Cd4P2I3 in Pbca by r2SCAN0 → calculated minimum vertical gap between the valence and conduction bands 3.30 eV
pyrite-type OsTe2 by vdW-DF-cx → formation enthalpy -0.07 eV atom⁻¹
CoF2 in P42/mnm by vdW-DF2 (remark: in its own antiferromagnetic order) → magnetic moment 0.00 μB/atom
Fe4CaSb12 skutterudite by AM05 → magnetic moment 0.11 μB/atom
cubic SnBaO3, on the r2SCAN structure by QSGW → calculated minimum vertical gap between the valence and conduction bands 4.62 eV; vs lab value: smallest direct gap 3.57 eV (cubic perovskite, single crystal, 300 K, STEM-EELS)
tetragonal Zn3P2 by MS2 → lattice parameter a 8.009 Å, lattice constant c 11.255 Å; vs lab value: a = 8.1, c = 11.45 Å (tetragonal)
tetragonal CdP2 by revPBE → atomic volume 24.5 Å3/atom; vs lab value: volume 23.04 Å³/atom (diffraction)
europium fluoride (EuF3) in Pnma by LDA → spin moment of europium 5.88 Bohr magnetons